DFT results

[optB86b-vdW] V₆CN₅ (P2/m), (001) plane strained biaxially by +2%: calculated band gap = 0.00 eV
[DFT-PBE] InGaAlAs3 (P3m1): formation energy = -0.33 eV/atom
[DFT-PBEsol] LuNbO₄ (P4̄m2): formation energy = -3.02 eV/atom
[DFT-PBEsol] CoRuNi₂Ge₄ (Pm), +2.4% strain applied along the [010] axis: longest distance from Co to its first shell of neighbours = 2.545 Å, mean transverse strain = -0.846 %
[vdW-DF-cx] ordered In₁.₅Ga₀.₅Se₃ (R3): volume = 25.3 Å³/atom
[DFT-PBEsol] InAl2AsSb2 (Cm), on the lattice of GaAl2AsSb2: calculated smallest direct gap = 0.741 eV
[DFT-PBEsol] ordered K₀.₅Na₀.₅I (R3̄m), (0001) plane strained biaxially by -3%: lowest optical phonon at the zone centre (negative if imaginary) = 53.28 cm⁻¹
[DFT-PBE] AlN, (0001) plane strained biaxially by +1.5% (remark: without LO-TO splitting): highest zone-center phonon = 696 cm-1 [observed: AlN (F-43m): highest zone-centre phonon 646 cm⁻¹ (film, infrared spectroscopic ellipsometry)]
[PBE+D3(BJ)] InS (C2/m), (010) plane strained biaxially by +3%: longest distance from In to its first shell of neighbours = 2.842 Å, strain normal to the (010) plane = -1.766 %
[DFT-r2SCAN] cubic perovskite RbCaF₃: lowest optical phonon at the zone centre (negative if imaginary) = 65.71 cm⁻¹
[DFT (LDA)] dhcp Cu (remark: doubtful): density of states within about 0.2 eV of the Fermi level = 0.298 states/eV per atom
[DFT-HSE06] Pb₃SeTe₂ (P3m1): calculated smallest direct gap = 1.329 eV
[LDA (VWN)] cubic LaAlO₃ (Pm3̄m) (remark: doubtful: it includes the strain energy of another functional's geometry): energy relative to the R-3c structure = 2.35 meV/atom
[PBE+D3(BJ)] InTe (P6₃/mmc), -0.75% strain applied along the [112̄0] axis: volume = 35.3 Å³/atom [observed: unstrained InTe (Fm-3m): volume 29.22 Å³/atom (diffraction)]
[SevenNet-0 (machine-learned potential)] AuCuSn2 (Imm2) (remark: without LO-TO splitting): highest zone-center phonon = 177 cm-1
[PBE+D3(BJ)] WReS₂Te₂ (P6̄m2): density = 9.607 g/cm³, mean distance to the nearest neighbour = 2.566 Å, lattice constant a = 3.237 Å, lattice constant c = 13.13 Å, mean distance from the W site to its 6 nearest neighbours = 2.428 Å